[SevenNet-l3i5 (machine-learned potential)] Mg3CdZn4O8 (Pm, No. 6), ε_[001] = +2%, uniaxial: cell volume per atom = 13.0 A^3/atom
[PBE] Gd3TiC (Pm-3m, No. 221): cell volume per atom = 25.1 A^3/atom
[LDA] rock salt indium monotelluride, ε_biax = -1% in the (001) plane: cell volume per atom = 27.7 A^3/atom [experiment: unstrained InTe (Fm-3m): volume = 29.22 Å³/atom (diffraction)]
[PBEsol] WGeSn (C2/m): cell volume per atom = 17.1 A^3/atom
[MACE-MPA-0 (machine-learned potential)] BaPbTi2O6 (P4/mmm, No. 123): cell volume per atom = 12.8 A^3/atom
[PBEsol] VNbC2 (R-3m, No. 166): cell volume per atom = 9.9 A^3/atom
[PET-OMat-S (machine-learned potential)] Mg2ScTa (Pmm2, No. 25), ε_biax = +2.4% in the (001) plane: cell volume per atom = 21.5 A^3/atom
[LDA] BaSnO2 (P4mm, No. 99): cell volume per atom = 17.2 A^3/atom
[PBEsol] L12 PdCu3 (Pm-3m), +2% biaxial strain in the (111) plane: cell volume per atom = 12.5 A^3/atom [experiment: unstrained PdCu3 (Pm-3m): volume = 12.56 Å³/atom (diffraction)]
[PET-MAD-S 1.6 (machine-learned potential)] Si2N2O (Cmc21), -1.5% biaxial strain in the (001) plane: cell volume per atom = 11.6 A^3/atom [experiment: unstrained Si2N2O (Cmc21): volume = 11.76 Å³/atom (diffraction)]
[PBE] monoclinic WO3 (P21/c): cell volume per atom = 14.3 A^3/atom [experiment: volume = 13.24 Å³/atom (diffraction)]
[PBE] Fe2PtPd (P4/mmm, No. 123), (001)-layered antiferromagnetic order: cell volume per atom = 13.9 A^3/atom
[LDA] B2 TiRu (Pm-3m, No. 221): cell volume per atom = 13.8 A^3/atom [experiment: volume = 14.47 Å³/atom (diffraction)]
[PET-OMAD-S (machine-learned potential)] LiTiRh2 (Fm-3m, No. 225): cell volume per atom = 13.0 A^3/atom
[RPBE] HfNi2Si2 (I4/mmm, No. 139), ε_[001] = +2%, uniaxial: cell volume per atom = 14.0 A^3/atom
[GFN1-xTB (tight binding)] GeSi4 (R3m, No. 160), ε_biax = +0.75% in the (0001) plane: cell volume per atom = 22.7 A^3/atom